Simulation summary

Q: What does PBE give for HfTaO4 in R-3m (-1% uniaxial strain along [0001])?
A: The volume per atom is 11 Å^3/atom.

Task: estimate the r²SCAN result for hexagonal rhenium diboride in P63/mmc, no. 194 (pressure: 1.5 GPa).
Answer: volume per atom 9 Å^3/atom
In the lab, ReB2 (P63/mmc) at ambient pressure shows a volume of 9.08 Å³/atom (diffraction).

Task: estimate the r²SCAN result for Sn2Cu5Pd in Pm, no. 6 (under uniaxial strain of -1% in the [100] direction).
Answer: volume per atom 14 Å^3/atom

Task: estimate the PET-MAD-S 1.6 (machine-learned potential) result for NiCoAs2 in P-3m1, no. 164.
Answer: volume per atom 14 Å^3/atom

Q: What does r2SCAN+D3(BJ) give for 4H-carborundum (initial space group P63mc, form 1)?
A: The volume per atom is 10 Å^3/atom.
When SiC (27-layer polytype, R3m) is measured, the volume is 10.34 Å³/atom (diffraction).

Q: What does PBE+D3(BJ) give for GaBAsSb in R3m?
A: The volume per atom is 21 Å^3/atom.

Task: estimate the PBEsol result for Ti2ZrPb3O9 in Pm, no. 6 (+2.4% (001) biaxial strain).
Answer: volume per atom 14 Å^3/atom

Q: What does PBE give for Zr4Hf2C3N3 in C2/m, no. 12 (-2.4% (100) biaxial strain)?
A: The volume per atom is 12 Å^3/atom.

Q: What does LDA give for TaHf2 in P3m1, no. 156?
A: The volume per atom is 19 Å^3/atom.

Task: estimate the PBEsol result for HfIn2MgO6 in P-3m1, no. 164 (under uniaxial strain of +0.75% in the [11-20] direction).
Answer: volume per atom 13 Å^3/atom

Task: estimate the r²SCAN result for Zr2LaKO6 in P4/mmm, no. 123.
Answer: volume per atom 14 Å^3/atom

Task: estimate the MEAM (force field) result for Ni6FeCo in Fm-3m, no. 225.
Answer: volume per atom 11 Å^3/atom

Q: What does r²SCAN give for iron(III) oxyfluoride in Pmn21, no. 31 (-3.6% (001) biaxial strain)?
A: The volume per atom is 11 Å^3/atom.

Q: What does r²SCAN give for Ca2TiSnO6 in Pmm2?
A: The volume per atom is 13 Å^3/atom.

Q: What does PET-MAD-S 1.6+D3(BJ) (machine-learned potential) give for zinc silicon nitride in P3m1, no. 156?
A: The volume per atom is 10 Å^3/atom.

Q: What does PBE give for L10 NiPt in P4/mmm?
A: The volume per atom is 13 Å^3/atom.

Task: estimate the PET-OMat-S (machine-learned potential) result for Ni5Fe3 in Pmm2, no. 25 (-0.5% (001) biaxial strain).
Answer: volume per atom 11 Å^3/atom

Task: estimate the SevenNet-l3i5 (machine-learned potential) result for RuPb2TaO6 in Fm-3m.
Answer: volume per atom 13 Å^3/atom

Task: estimate the PBEsol result for Hf2CaPbO6 in P4/mmm, no. 123 (pressure: 3 GPa).
Answer: volume per atom 13 Å^3/atom

Task: estimate the r²SCAN result for PbSnSTe in Pmm2 (-0.5% biaxial strain in the (001) plane).
Answer: volume per atom 31 Å^3/atom

Q: What does LDA give for CdMgTe2 in R3m, no. 160 (+1.5% (0001) biaxial strain)?
A: The volume per atom is 33 Å^3/atom.

Q: What does PET-OMAD-S+D3(BJ) (machine-learned potential) give for RuO4 in C2/c (+1.6% uniaxial strain along [001])?
A: The volume per atom is 15 Å^3/atom.

Task: estimate the PBE result for Sn3Cu2Ni6Pd in P-3m1, no. 164 (pressure: 4.5 GPa).
Answer: volume per atom 13 Å^3/atom

Task: estimate the SevenNet-0 (machine-learned potential) result for MoV2TaSe6 in R3, no. 146 (+0.75% (0001) biaxial strain).
Answer: volume per atom 20 Å^3/atom

Task: estimate the PBE result for Hf2Ge in I4/mcm, no. 140 (+3% (100) biaxial strain).
Answer: volume per atom 20 Å^3/atom

Q: What does PBEsol give for Al4P2BiSb in Pmm2 (-1.2% uniaxial strain along [010])?
A: The volume per atom is 25 Å^3/atom.

Task: estimate the PBEsol result for PdPt2Ge2 in Amm2, no. 38 (pressure: 2.5 GPa).
Answer: volume per atom 16 Å^3/atom

Q: What does EAM (force field) give for Al2NiCo in P4/mmm, no. 123 (+1% (001) biaxial strain)?
A: The volume per atom is 12 Å^3/atom.

Task: estimate the rev-vdW-DF2 result for Mo3WTe8 in Pmm2, no. 25 (+2% (010) biaxial strain).
Answer: volume per atom 26 Å^3/atom

Task: estimate the optB88-vdW result for cubic strontium titanium trioxide in Pm-3m, no. 221 (under uniaxial strain of +2.25% in the [111] direction).
Answer: volume per atom 12 Å^3/atom
As measured, unstrained SrTiO3 (Pm-3m) has a volume of 11.91 Å³/atom (diffraction).

Q: What does r²SCAN give for Al2InP3 in I-4m2, no. 119?
A: The volume per atom is 22 Å^3/atom.

Q: What does PBEsol give for SnPbPCl in R3m, no. 160?
A: The volume per atom is 26 Å^3/atom.